DFT results

Q: What does r²SCAN+rVV10 give for Pb₂F₃ [P4/mmm, tetragonal]?
A: The computed band gap is 0.0 eV.

Task: estimate the HSE06 result for NiAs-type AlP [P6₃/mmc, hexagonal].
Answer: computed band gap 0.0 eV
When AlP (F-43m) is measured, the band gap is 2.45 eV (300 K, indirect absorption edge).

Q: What does r²SCAN+U+rVV10 give for Fe2Ge2O3Cl8 [P-3]?
A: The largest atomic magnetic moment is 3.54 μB, the saturation magnetic polarisation Js is 0.00 T and the magnetic energy difference ΔE = E_other − EFM (lowest-energy other order) is -388 meV per magnetic atom.

Q: What does r2SCAN give for Ca₃Ti₃Cu₄ [Pmma, orthorhombic]?
A: The net spin moment is 0.0 Bohr magnetons per atom.